DFT results

Within GFN1-xTB (tight binding), HfSi2N4 (space group Pm) is found to have a V/N of 12.6 A^3/atom.
barium titanium oxide (BaTi$_{2}$O$_{5}$) (space group C2/m, monoclinic) (biaxially strained by +1.5% in the (001) plane) was studied in DFT-PBE, where its V/N equals 13.2 A^3/atom. Experimentally, unstrained BaTi2O5 (C2/m) has a volume of 12.68 Å³/atom (diffraction).
ordered Mg$_{0.375}$Zn$_{0.625}$O (space group P3m1, trigonal) (P3m1 ordering, 12% unlike pairs) was studied in MACE-MPA-0+D3(BJ) (machine-learned potential), where its V/N equals 12.0 A^3/atom.
Ga2AlN2As (space group P3m1) (+1.2% uniaxial strain along [11-20]) was studied in DFT-PBE, where its V/N equals 14.9 A^3/atom.